According to DD-RSH-CAM, Cu2ZnI4 (I-42m) (+1% uniaxial strain along [100]) has a calculated direct gap E_g,dir of 4.169 eV. Experimentally, Cu2ZnI4 (I-42m) has a band gap of 3.1 eV (film, optical absorption).
At the DFT-PBEsol level, ordered Mg0.5Cd0.5Te (I-42d, no. 122) shows a calculated direct gap E_g,dir of 1.500 eV.
According to B1WC, BaSr2As2 (P-3m1, no. 164) has a calculated direct gap E_g,dir of 2.278 eV.
According to DFT-HSE06, copper zinc tin selenide (I-42m, no. 121) (+1% biaxial strain in the (110) plane) has a calculated direct gap E_g,dir of 0.556 eV. When unstrained Cu2ZnSnSe4 (kesterite, I-4) is measured, the band gap is 1.0 eV (approximate value).
At the vdW-DF-C09 level, MgHg2Se2Te (Imm2, no. 44) shows a calculated direct gap E_g,dir of 0.158 eV.
At the mBJ level, TiSi2C3 (I-4m2, no. 119) (-0.75% uniaxial strain along [001]) shows a calculated direct gap E_g,dir of 1.691 eV.
At the GW (G0W0 from r2SCAN) level, BaSbO3 (R-3, no. 148) (on the lattice of BaBiO3) shows a calculated direct gap E_g,dir of 2.873 eV. In the lab, unstrained BaSbO3 (breathing-distorted cubic perovskite, Fm-3m) shows a smallest direct gap of 2.54 eV (powder, 300 K, diffuse reflectance spectroscopy).
At the rev-vdW-DF2 level, InSbGeTe4 (R3m, no. 160) (+2% biaxial strain in the (0001) plane) shows a calculated direct gap E_g,dir of 0.555 eV.
At the DD-RSH-CAM level, ZnTe (F-43m) (+1.5% shear strain between [001] and [110]) shows a calculated direct gap E_g,dir of 2.360 eV. When unstrained ZnTe (F-43m) is measured, the band gap is 2.3 eV (300 K).
According to DFT-HSE06, AuRhS2 (R-3m) has a calculated direct gap E_g,dir of 2.415 eV and an orientationally averaged effective hole mass (harmonic average) of 0.811 m_0.
At the DFT-HSE06 level, NaAlS2 (I-4m2, no. 119) shows a calculated direct gap E_g,dir of 4.007 eV.
According to HISS+SOC, BaIrRhO6 (P312, no. 149) (-1% uniaxial strain along [0001]) (remark: doubtful) has a calculated direct gap E_g,dir of 0.467 eV.